Within PBEsol+DMFT, TaMn2Ga (P4/mmm) (+3.6% biaxial strain in the (001) plane) is found to have a calculated VBM–CBM gap of 0.00 eV.
GaSc3N3As (P3m1) was studied in SevenNet-l3i5 (machine-learned potential) (remark: doubtful: it relaxed to a cell whose proportions differ from the given one's by over 8%), where its elastic constant C44 equals 5.50 GPa and its ν_VRH equals 0.429.
tetragonal USbBi (P4/nmm, no. 129) was studied in r2SCAN meta-GGA (remark: doubtful: the cells may be in different spin or electronic states, so their differences needn't come from the stated change), where its electronic DOS in a window of about ±0.2 eV centered on the Fermi energy equals 0.837 states/eV per atom, its spin polarization near the Fermi level equals 62.30 % and its maximum site-projected spin moment equals 2.217 μB.
In experiments on K2PtI6 (P4/mnc), the volume is 37.90 Å³/atom (diffraction). tetragonal K2PtI6 (P4/mnc, no. 128) was studied in CHGNet 0.3.0+D3(BJ) (machine-learned potential), where its volume per atom equals 35.6 A^3/atom.
tetragonal Na2AgPS4 (I-4, no. 82) was studied in HSE06 hybrid DFT, where its ΔHf equals -0.73 eV atom⁻¹.
Within WC, trigonal Pt2Ni (P-3m1, no. 164) is found to have an electronic DOS in a window of about ±0.2 eV centered on the Fermi energy of 1.521 states/eV per atom, a mean magnitude of the group velocity on the Fermi surface of 3.403 10⁵ m/s, a spin polarization near the Fermi level of -48.47 % and a maximum site-projected spin moment of 0.886 μB.
monoclinic Mg2TeO5 (C2/c, no. 15) was studied in MACE-MPA-0 (machine-learned potential), where its compression modulus equals 127 GPa.
trigonal Mg2PbCl6 (P-31m, no. 162) (-1.5% biaxial strain in the (0001) plane) was studied in DFT (PBEsol), where its elastic strain energy equals 2.242 meV per atom and its average in-plane stress (tensile positive) equals -0.920 GPa.
Within HSE06 hybrid DFT, orthorhombic AlNbRu2Co2 (Imm2, no. 44) is found to have a calculated VBM–CBM gap of 0.00 eV.
hexagonal InBi2 (P6/mmm, no. 191) (-0.8% uniaxial strain along [1-100]) was studied in DFT (PBEsol) (remark: doubtful), where its mean magnitude of the group velocity on the Fermi surface equals 10.33 10⁵ m/s.
As measured, PbZrO3 (Pbam) has a refractive index of 2.18 (at 589 nm, middle principal value). cubic PbZrO3 (Pm-3m) was studied in TPSS, where its onset of the high-absorption region (α ≥ 10/μm) equals 3.277 eV, its reflectivity at 589 nm equals 22.90 %, its n(589 nm) equals 2.835, its absorption index k at 589 nm equals 0.000, its n(193 nm) equals 2.277 and its absorption index k at 193 nm equals 2.070.
Within DFT (PBEsol), tetragonal Fe5Ga2Si (I4/mmm, no. 139) (+1.5% biaxial strain in the (001) plane, other dimensions held) is found to have a net magnetization of 0.30 μ_B/atom.
tetragonal Au2In4Sn (I4mm, no. 107) (-3.6% uniaxial strain along [001], other dimensions held) was studied in r2SCAN meta-GGA, where its electronic DOS in a window of about ±0.2 eV centered on the Fermi energy equals 0.411 states/eV per atom, its elastic strain energy equals 8.198 meV per atom and its uniaxial stress σ (positive in tension) equals -3.186 GPa.
Within HSEsol, cubic CSe2 (Pa-3, no. 205) (at 1 GPa) is found to have a calculated VBM–CBM gap of 2.89 eV.
tetragonal ordered Mg0.5Zn1.5La (P4/mmm, no. 123) (+1.5% shear strain between [110] and [001]) was studied in AM05, where its electronic DOS in a window of about ±0.2 eV centered on the Fermi energy equals 0.828 states/eV per atom.
rhombohedral Cd3Zn4S3Te4 (R3m, no. 160) was studied in DFT (PBEsol), where its calculated VBM–CBM gap equals 0.00 eV.